Compound, Symmetry, Method, Remark, Result, experiment
Zn2P2S6, No. 12, r²SCAN+D4, -, min ω_opt(Γ) 56 1/cm; highest zone-centre vibrational frequency including the LO shift 602 1/cm; minimum eigenvalue of the static dielectric tensor 4.87, -
BaCaH3, No. 221, r²SCAN, -, ΔHf -0.5 eV per atom, -
Mg2WTe2Cl4, No. 156, r²SCAN+rVV10, -, net spin moment 0.0 Bohr magnetons per atom, -
Pb4Ta5Te2Se8, No. 160, r²SCAN+rVV10, -, V/N 25 Å³ per atom, -
HgWO4, No. 15, "a calculation of effective masses (r²SCAN on HSE06's structure, without spin-orbit coupling)", -, hole effective mass in the lightest direction 0.77 mₑ; hole effective mass in the heaviest direction 2.61 mₑ; energy separation to the next band at the valence band maximum 0.17 eV; closest approach in energy of the next band to the lowest conduction band in the vicinity of the CBM 0.10 eV; minimum splitting between the top two valence bands near the VBM 0.00 eV, -
SrAuSi3, I4mm, r²SCAN, -, photon-energy span of the hyperbolic band 0.07 eV; chroma C* 2; CIE L* 78; red–green coordinate a* -2; CIE b* 0.00; lowest principal plasma energy 2.56 eV, -
CdSO4, No. 63, r²SCAN, -, high-frequency relative permittivity 2.81, -
TlI3, No. 12, r²SCAN, -, static k value 32, -
NaBa4B3N6, No. 229, the Bethe-Salpeter equation (on r²SCAN's bands), -, total oscillator strength f_tot of the first bright exciton 1.87 per nm³; lowest bright exciton oscillator strength for optimally polarised light 1.9 per nm³; Eb^BSE (lowest singlet exciton) 0.542 eV; offset of the lowest optically bright exciton above S1 153 meV, -
NaAu3S2, P-3m1, r²SCAN+rVV10, -, net spin moment 0.0 Bohr magnetons per atom, -
K3AgTe2, No. 72, r²SCAN+rVV10, -, computed Eg 2.2 eV, -
KZn(SO4)F, No. 85, r²SCAN, -, density ρ 2.90 g cm⁻³; energy above the convex hull of competing phases 56 meV/atom; E_coh 4.12 eV per atom, -
ScRuB2, No. 62, r²SCAN, -, density ρ 6.22 g cm⁻³; energy above the convex hull of competing phases 22 meV/atom; E_coh 6.44 eV per atom; DOS(EF) 0.50 per eV per atom, -
RbCa2RhH8, No. 164, r²SCAN, -, V/N 16 Å³ per atom, -
MoO3·H2O, P21/c, HSE, -, computed minimum direct band gap 3.01 eV, -
cubic K2SiF6, -, r²SCAN+rVV10, -, V/N 14 Å³ per atom, volume 14.99 Å³/atom (diffraction)
Na3PSe2S2, No. 42, r²SCAN+rVV10, -, density ρ 2.99 g cm⁻³; E_coh 3.30 eV per atom, -
TiPd3, I4/mmm, r²SCAN, -, V/N 15 Å³ per atom, TiPd3 (Pm-3m): volume 13.94 Å³/atom (diffraction)
LaIr2Ge2, No. 139, GGA-PBEsol, -, V/N 18 Å³ per atom, -
Ti2AlB2, No. 187, r²SCAN+rVV10, -, V/N 12 Å³ per atom, -
MgInBiH, No. 129, linear response in PBEsol, -, electron-phonon coupling constant λ 0.95, -
Hg2Sb4O5Br4, No. 14, "an independent-particle absorption spectrum (r²SCAN, shifted to HSE06's gap)", -, optical anisotropy Δn (589 nm) 0.270; refractive index at a wavelength of 589 nm 2.25; computed blueshift of the optical absorption onset from the electronic band gap 0.15 eV, -
CsAuS, No. 63, "r²SCAN+rVV10 with independent particles and HSE06's gap, where absorption reaches 1 per μm", "by direct transitions alone, 0.30 eV above the indirect gap", absorption onset (α = 1 μm⁻¹) 3.02 eV, -
LiWO2N, No. 9, "r²SCAN, of the electrons alone, at long wavelengths", -, birefringence magnitude 0.261; n 2.531, -